Cu4As [I4/m, no. 87] | r2SCAN | E_form: 0.1 eV/atom
CaPb2O2Cl2, two-dimensional crystal | HSEsol | electron affinity: 2.8 eV
Co6Zn2CdSi3 [Cmmm, no. 65] | r2SCAN | cell volume per atom: 11 A^3/atom
Y2ScInN4 [C2/m], neutral Y vacancy (site 2 of 2), 32-atom cell, from the pure elements | r2SCAN | E_form: 9.1 eV
WAlO4 [C2/m, no. 12], rhodium substituting for aluminum, substituted fraction x = 1/6 | MS1 | calculated largest Eg near the Fermi energy: 0.941 eV | calculated E_LUMO − E_HOMO: 0.941 eV
CoAgCu4(110) surface [P4mm, no. 99], 5.5 Å slab | PBEsol | work function φ: 4.6 eV
PtCu6 [I4/mmm], neutral Pt vacancy, 35-atom cell | HSE06 | density of states N(E) averaged over approximately EF ± 0.4 eV: 0.249 states/eV per atom
InGa3As2Sb2 [C2], Cd substituting for Ga (site 2 of 2), 1 in 12 | HSE06 | calculated largest Eg near the Fermi energy: 0.535 eV | calculated E_LUMO − E_HOMO: 0.000 eV
Sn2Si2CGe3 [Cmm2, no. 35], neutral missing carbon atom (next to 4 Sn), 32-atom cell, μi = μi(pure element) | HSE06 (remark: doubtful: it includes the strain energy of another functional's geometry) | E_form: -0.9 eV
Pt2NiCu9 [P-3m1], (0001) surface, 6.3 Å film | r2SCAN+rVV10 | calculated band gap Eg: 0.0 eV
V11Ru [C2/m], W substituting for V (site 1 of 5), 1 in 22 | SevenNet-l3i5 (machine-learned potential) | energy of substitution: -0.2 eV
CuAg [Pmma] | optB88-vdW | density of states N(E) averaged over approximately EF ± 0.4 eV: 0.312 states/eV per atom | ΔH_mix from the P63/mmc end members Ag and Cu: 107.6 meV atom⁻¹
TaMoC2 [P-3m1, no. 164], germanium substituting for carbon, substituted fraction x = 1/18 | rMS-RPBEl | density of states N(E) averaged over approximately EF ± 0.4 eV: 0.508 states/eV per atom
ordered Zr0.75Ti0.25Se0.25Te1.75 [P3m1, no. 156], neutral missing zirconium atom (site 3 of 3), 36-atom cell, μi = μi(pure element) | rVV10 | E_form: 4.5 eV
MgYPt2 [P4/mmm, no. 123] | PET-MAD-S 1.6 (machine-learned potential) (remark: doubtful: it relaxed to a cell whose proportions differ from the given one's by over 8%; without LO-TO splitting) | highest optical phonon frequency at Γ: 291 1/cm
SnSi3C(010) surface [Imm2, no. 44], 5.6 Å slab | PBEsol | work function φ: 4.5 eV
Ca2MgS3(001) surface [Immm, no. 71], 11.6 Å slab | rMS-RPBEl (remark: doubtful: it includes the strain energy of another functional's geometry) | surface energy σ: 0.8 J/m²
LaYSiO5 [Pc, no. 7], antimony substituting for silicon (site 1 of 2), substituted fraction x = 1/4 | HSE06 | calculated largest Eg near the Fermi energy: 2.069 eV | calculated E_LUMO − E_HOMO: 1.754 eV | total spin magnetic moment of the cell: 1 μB | largest single-site spin moment (m_max): 0.216 μB
GeAs2 [Pbam], sheet, 2 layers | HSE06+D3(BJ) | calculated band gap Eg: 1.4 eV; vs observed: bulk GeAs2 (Pbam): band gap 1.06 eV
CsYSnCl6(11-20) surface [P312, no. 149], 7.2 Å slab | r2SCAN | IP: 6.9 eV
MgZn4Se4Te [Cm], neutral Li interstitial, 30-atom cell, from the pure elements | HSE06 (remark: doubtful: it includes the strain energy of another functional's geometry) | E_form: 1.0 eV
La6RhZn2 [P-62m, no. 189], neutral native rhodium interstitial, 27-atom cell, μi = μi(pure element) | TM (remark: doubtful: it includes the strain energy of another functional's geometry) | E_form: -1.2 eV
VB3 [C2/m] | HSEsol | calculated band gap Eg: 0.0 eV
D019 WIr3(0001) surface, 8.8 Å slab | r2SCAN | work function φ: 5.4 eV